thallium silver titanium fluoride Tl$_{2}$AgTiF$_{6}$ (Fm$\bar{3}$m) / PBE / ΔH$_{f}$ -2.27 eV/atom
cobalt silver germanide CoAgGe$_{2}$ (Pmc2$_{1}$) / r²SCAN+rVV10 (remark: doubtful: it includes the strain energy of another functional's geometry) / ΔH$_{f}$ 0.09 eV/atom
TiZrGeSi$_{3}$ (C2) / LDA (remark: doubtful: it includes the strain energy of another functional's geometry) / ΔH$_{f}$ -0.59 eV/atom
wurtzite-derived ZnSiN$_{2}$ / PBE+D3(BJ) (remark: doubtful: it includes the strain energy of another functional's geometry) / ΔH$_{f}$ -0.83 eV/atom
HgMg$_{3}$Ge$_{2}$Se$_{8}$ (C2) / optB88-vdW / ΔH$_{f}$ -0.74 eV/atom
Nb$_{4}$W$_{8}$TaMo intermetallic (Amm2) / WC (remark: doubtful: it includes the strain energy of another functional's geometry) / ΔH$_{f}$ -0.06 eV/atom
orthorhombic AlAgO$_{2}$ / PBEsol / ΔH$_{f}$ -1.92 eV/atom
ordered Mg$_{0.75}$Zn$_{0.25}$F$_{2}$ (Immm) / PBEsol / ΔH$_{f}$ -3.25 eV/atom
ordered GaTe$_{0.25}$Se$_{0.25}$S$_{0.5}$ (Cm) / rev-vdW-DF2 / ΔH$_{f}$ -0.55 eV/atom
PtAl intermetallic (P4/mmm) / MACE-MPA-0 (machine-learned potential) / ΔH$_{f}$ -0.94 eV/atom; vs observed: PtAl (P213): formation enthalpy -199.9 kJ/mol (quoted from the de Boer and Pretorius compilations)
Bi$_{2}$YSbS$_{6}$ (Cm) / PET-OMAD-S+D3(BJ) (machine-learned potential) / ΔH$_{f}$ -0.90 eV/atom
zirconium nickel germanide ZrNiGe$_{2}$ (Pmn2$_{1}$) / RPBE / ΔH$_{f}$ -0.38 eV/atom